Simulation summary

| Crystal | Space group | System | Functional | Mean atomic volume [Å³ per atom] | observed |
|---|---|---|---|---|---|
| VMoBr₆ (vanadium molybdenum bromide) | P4₂/m | - | DFT (r2SCAN) | 32 | - |
| K₂CuVS₄ (potassium copper vanadium sulfide) | Fddd | - | DFT-PBE | 26 | - |
| Al2AsTe | R-3m | - | DFT (r2SCAN) | 28 | - |
| Pt₂In₃ intermetallic | P6₃/mmc | - | DFT (r2SCAN) | 21 | - |
| tetragonal SrHfO₃ | I4/mcm | - | DFT-PBE | 14 | - |
| La₄Mg₂PdGe₃ (lanthanum magnesium palladium germanide) | Immm | - | DFT (r2SCAN) | 26 | - |
| TlSr(NO₂)₃ | Cm | - | DFT (r2SCAN) | 17 | - |
| CuV₃O₇ (copper vanadium oxide) | C2 | - | DFT-PBE | 12 | - |
| Y₃SBr₇ | P3m1 | - | r²SCAN+rVV10 | 32 | - |
| ClO₂F | P1̄ | - | r²SCAN+rVV10 | 15 | - |
| RbBiF4 | P-3m1 | - | hybrid DFT (HSE06) | 19 | - |
| Cs₂MgPb intermetallic | P4/nmm | - | DFT (r2SCAN) | 54 | - |
| AgPaS₃ (silver protactinium sulfide) | Cmcm | - | DFT (r2SCAN) | 21 | - |
| Li2Mn3V2F12 | P312 | - | DFT-PBE | 12 | - |
| K₄Li₃As₇Te₇O₄₂ | P3 | - | DFT (r2SCAN) | 14 | - |
| Na₄GeO₃ | Cc | - | DFT (r2SCAN) | 15 | - |
| MnRhBi₃ intermetallic | Cmmm | - | r²SCAN+rVV10 | 25 | - |
| Na₂CoGeO₄ | Pc | - | DFT-PBE | 14 | volume 13.38 Å³/atom (diffraction) |
| Al₃AsO₆ | R3̄ | - | r²SCAN+rVV10 | 10 | - |
| Ca2Cd3Zn | P63/mmc | - | DFT (r2SCAN) | 24 | - |
| KBa₄BiP₂ (potassium barium bismuth phosphide) | Cmcm | - | r²SCAN+rVV10 | 38 | - |
| B2 CuBe | - | - | DFT-PBE | 10 | volume 9.82 Å³/atom (diffraction) |
| MgCrAs₂ (magnesium chromium arsenide) | I4̄2d | - | DFT-PBE | 24 | - |
| Ni3TeO6-type Mn₂FeWO₆ | - | - | DFT (r2SCAN) | 11 | - |
| Cu3PS4 | Pmn21 | - | r²SCAN+rVV10 | 17 | volume 17.52 Å³/atom (diffraction) |
| Li₂FeTeO₆ | P1 | - | r²SCAN+U | 11 | - |
| YCuMn₂O₆ (yttrium copper manganese oxide) | Pmn2₁ | - | DFT (r2SCAN) | 10 | - |
| Ta3AlC2 | P63/mmc | - | DFT (r2SCAN) | 13 | volume 13.32 Å³/atom (293 K, diffraction) |
| Rb₄RaU₃O₁₂ (rubidium radium uranium oxide) | Amm2 | spin-restricted | r²SCAN+rVV10 | 19 | - |
| BiAsO₄ | I4₁/amd | - | DFT-PBE | 15 | BiAsO4 (P21/c): volume 13.35 Å³/atom (diffraction) |
| NiV₄S₈ (nickel vanadium sulfide) | P1̄ | - | DFT (r2SCAN) | 17 | - |
| Cs₂MnF₅ (cesium manganese fluoride) | P4/mmm | - | r²SCAN+U | 22 | - |